First-principles data

MoS (P63/mmc) by DFT (PBE) => density of states within about 0.2 eV of the Fermi level 0.939 states/eV per atom, mean Fermi velocity 4.319 10⁵ m/s
Ni3Ag3Sn2 (P-4m2) by DFT-LDA => volume 14.7 Å³/atom
Mn2Cu3 (I4/mmm) by DFT (PBEsol) => density of states within about 0.2 eV of the Fermi level 0.628 states/eV per atom, spin polarisation near the Fermi level -42.02 %, largest spin moment on one atom 3.453 μB
FeAl (Pm-3m), (001)-plane biaxial strain: +1.6%, cell clamped out of plane by DFT (PBE) => mean distance to the nearest neighbour 2.515 Å, shortest distance from Al to its first shell of neighbours 2.515 Å, longest distance from Al to its first shell of neighbours 2.515 Å
ordered In0.5Al0.5N (P3m1), -1% uniaxial deformation along [0001] by WC => volume 12.8 Å³/atom
In4Te2SeS (P3m1) by HSE06 hybrid DFT (remark: doubtful: the step to a band edge, which was taken from another method's bands, may not hold here) => calculated smallest direct gap 0.590 eV
CoFePt2Ni4 (Pmmm), (001) biaxial strain, ε = +1.6% by DFT-LDA => net moment 0.94 μB/atom
AlB2N3 (Cm), shear strain of +1.2% between the [010] and [100] directions by rev-vdW-DF2 => calculated smallest direct gap 3.292 eV
AgZn (P4/mmm) by DFT (PBE) (remark: doubtful: the k-mesh, or the interpolation on it, may be too coarse) => mean Fermi velocity 14.54 10⁵ m/s, energy relative to the CsCl type structure -3.04 meV/atom
PbSi3C2Ge2 (Pm) by DFT (PBEsol) => energy of formation 0.39 eV/atom
CaPbTi2O6 (P4mm) by DFT (PBEsol) (remark: doubtful) => mean electron mass 0.88 m_e
Al5InP6 (P31m) by PET-OMAD-S (machine-learned potential) (remark: without LO-TO splitting) => top optical phonon 441 cm-1
C14 ScFe2, (10-10) biaxial strain, ε = -2% by DFT (PBEsol) => density of states within about 0.4 eV of the Fermi level 0.975 states/eV per atom, spin polarisation near the Fermi level 1.62 %, largest spin moment on one atom 1.381 μB, energy relative to the unstrained cell 9.368 meV/atom, mean in-plane stress, positive in tension -5.584 GPa
MgCd2CoO4 (Cm), [001] axis strained by -4.5%, remaining dimensions unchanged by DFT (PBEsol) => density of states within about 0.4 eV of the Fermi level 0.321 states/eV per atom, largest spin moment on one atom 2.163 μB, uniaxial stress, positive in tension -6.949 GPa
Ta2NS (Amm2), -2.4% uniaxial deformation along [010] by PET-OMAD-S (machine-learned potential) => volume 13.6 Å³/atom
Mg5AgAuZn5 (Pm) by LAK (remark: doubtful: the average over energy may be far from the value at the Fermi level itself, and can even change the other way) => density of states within about 0.4 eV of the Fermi level 0.288 states/eV per atom
Ni (Fm-3m) by DFT (PBE) => net moment 0.62 μB/atom; vs experimental value: saturation moment per atom = 0.6 μB (fcc)
bcc Co by r2SCAN meta-GGA => density of states within about 0.2 eV of the Fermi level 0.950 states/eV per atom, mean Fermi velocity 4.956 10⁵ m/s, spin polarisation near the Fermi level -71.77 %, largest spin moment on one atom 1.983 μB; vs experimental value: Co (Im-3m): ordered moment = 1.7 μB (film, for Co)
ordered Ba0.5Sr0.5HfO3 (P4/mmm) by DFT (PBEsol) => volume 14.1 Å³/atom
Cd3Ga2SiO8 (Cm) by DFT-LDA => energy of formation -1.87 eV/atom
GaCrO3 (R3c) by r2SCAN meta-GGA => hole mass (harmonic mean over directions) 2.952 m_e, largest spin moment on one atom 2.906 μB
ScCu2InO4 (C2/m) by SevenNet-0 (machine-learned potential) => bulk modulus 128 GPa
Zr2NbO6 (P-3m1) by DFT (PBE) => density 6.325 g/cm³, mean distance to the nearest neighbour 2.177 Å, lattice constant a 3.582 Å, lattice constant c 8.775 Å, mean distance from the Nb site to its 8 nearest neighbours 2.169 Å
Ge3SSe2 (P-3m1) by DFT (PBEsol) => density 5.466 g/cm³, mean distance to the nearest neighbour 2.731 Å, lattice constant a 3.883 Å, lattice constant c 9.488 Å, mean distance from the Ge site to its 6 nearest neighbours 2.744 Å
Li4TaBiNb2O12 (R3), -3% uniaxial strain along [0001] by rev-vdW-DF2 (remark: doubtful) => hole mass (harmonic mean over directions) 4.011 m_e
hcp Ag by BLYP => elastic Debye temperature 187.8 K; vs experimental value: Ag (Fm-3m): Debye temperature = 226 K
ScYN2 (P3m1) by PET-MAD-S 1.6 (machine-learned potential) => volume 13.0 Å³/atom
stannite Cu2CdSnSe4 (I-42m), at 2 GPa by r2SCAN meta-GGA => change in volume -3.036 %
Sc2YN3 (P-3m1) by DFT (PBE) => density of states within about 0.4 eV of the Fermi level 0.035 states/eV per atom
GeIn2Te4, ultrathin sheet by r2SCAN meta-GGA => density of states within about 0.2 eV of the Fermi level 0.192 states/eV per atom
LaScBr4Cl2 (Pm) by PET-OMat-S+D3(BJ) (machine-learned potential) => volume 28.6 Å³/atom
KAuS (Cmcm) by DFT (PBEsol) => static permittivity 10.4